alpha-PbO (P4/nmm): calculated and measured properties

### Cohesive energy
| source | value | notes |
|---|---|---|
| AFQMC | 4.295 eV/atom | calculated |
| r2SCAN+rVV10 | 4.25 eV/atom | calculated |
| AFQMC on cohesion (with the RPA's size correction) | 4.3 eV/atom | calculated |
| diffusion Monte Carlo on cohesion (with LDA's fixed nodes) | 4.09 eV/atom | calculated |
| measured | 3.4214 eV per atom | red, 0 K |

### Lattice constant c
| source | value | notes |
|---|---|---|
| PBE+D3(BJ) | 4.991 Å | calculated |
| r2SCAN+rVV10 | 5.011 Å | calculated |
| r2SCAN+D3(BJ) | 5.031 Å | calculated |
| rev-vdW-DF2 | 5.039 Å | calculated |
| rVV10 | 6.059 Å | calculated |
| measured | 5.023 Å | 300 K, diffraction |

### Lattice constant a
| source | value | notes |
|---|---|---|
| r2SCAN+rVV10 | 3.979 Å | calculated |
| PBE+D3(BJ) | 4.034 Å | calculated |
| rVV10 | 3.564 Å | calculated |
| rev-vdW-DF2 | 4.033 Å | calculated |
| r2SCAN+D3(BJ) | 3.992 Å | calculated |
| measured | 3.974 Å | 295 K, diffraction |
| measured | 3.97 Å | α, tetragonal |
| measured | 3.967 Å | 2 K, diffraction |